Computed values

1. silver pertechnetate [I41/a]: LDA volume 12 Å³ per atom [lab value: volume = 13.84 Å³/atom (100 K, diffraction)]
2. LaNbO8Si2 [I-4m2], neutral Si monovacancy (V_Si) (site 2 of 2), periodic cell with 36 atoms: PBE mean outward shift of the defect site's first shell of neighbours -0.202 Å, largest shift of a host atom 0.543 Å